Within HSE, ZrCo4Pd (F-43m) is found to have a computed energy gap of 0.00 eV.

Within HSE, Sr2MgRhO5 (Cmc21) is found to have a computed energy gap of 1.58 eV.

Within r²SCAN, Sm2ReC2 (Pnma) (remark: 4f levels left out) is found to have a computed energy gap of 0.00 eV.

BaSrDyNbO6 (P-1) was studied in HSE (remark: 4f levels left out), where its computed energy gap equals 4.72 eV.

CsAcMnSe3 (Cmcm, #63) was studied in r2SCAN+rVV10, where its computed energy gap equals 2.18 eV.

Within r²SCAN, Ti5B2P (I4/mcm, #140) is found to have a computed energy gap of 0.00 eV.

Within HSE, HgRh2Se4 (Fd-3m, #227) is found to have a computed energy gap of 0.95 eV.

Within r²SCAN, AgPaVS4 (Imma, #74) is found to have a computed energy gap of 0.53 eV.

Within HSE, SiSF2 (Pnna, #52) is found to have a computed energy gap of 5.33 eV.

Within r²SCAN, Pd5Sb (C2/m) is found to have a computed energy gap of 0.00 eV.

Within HSE, EuYGe2O7 (C2, #5) is found to have a computed energy gap of 3.54 eV.

Rb3CrH6 (Fm-3m, #225) was studied in r²SCAN, where its computed energy gap equals 3.21 eV.

TaCo4Rh (F-43m) was studied in HSE, where its computed energy gap equals 0.00 eV.

PdBiSb (Pmn21) was studied in HSE, where its computed energy gap equals 0.00 eV.

Within r²SCAN, IrSe2F (C2/m) is found to have a computed energy gap of 0.40 eV.

Mg(H2PO2)2·6H2O (P42/nmc) was studied in HSE, where its computed energy gap equals 7.31 eV.

Within HSE, Nb3Sb3O13 (Cm, #8) is found to have a computed energy gap of 3.91 eV.

Li2Cd3(SeO3)4 (P-1, #2) was studied in HSE, where its computed energy gap equals 5.04 eV. In experiments on it, the band gap is 4.88 eV (powder, UV-vis diffuse reflectance).

Within HSE, Tl2VBr4F2 (I4/mmm, #139) is found to have a computed energy gap of 1.97 eV.

C5H6O3 (P212121, #19) was studied in HSE, where its computed energy gap equals 6.26 eV.

Within HSE, Ca2MgFeO6 (C2/m, #12) is found to have a computed energy gap of 0.00 eV.

Within HSE, Na2Ni3Cl8 (R-3m, #166) is found to have a computed energy gap of 4.30 eV.

Fr2EuAgF6 (Fm-3m) was studied in HSE, where its computed energy gap equals 2.84 eV.

Within HSE, BaSrBi (P4/nmm, #129) is found to have a computed energy gap of 0.12 eV.

ZnTeO4 (Pnc2, #30) was studied in HSE, where its computed energy gap equals 2.27 eV.

ScCuAuIn (F-43m) was studied in r²SCAN, where its computed energy gap equals 0.00 eV.

Within HSE, In2Zr3Te6 (C2/m, #12) is found to have a computed energy gap of 0.00 eV.

Rb3Cd2Cl4F3 (Imm2, #44) was studied in HSE, where its computed energy gap equals 4.81 eV.

Rb2SrGeCl6 (P21/c, #14) was studied in r2SCAN+rVV10, where its computed energy gap equals 4.14 eV.

KMn2PdBr8 (P-1, #2) was studied in HSE, where its computed energy gap equals 1.30 eV.

K2Pb2S3 (I213) was studied in r2SCAN+rVV10, where its computed energy gap equals 1.88 eV.

Within r²SCAN, PtCuAu2 (P4/mmm, #123) is found to have a computed energy gap of 0.00 eV.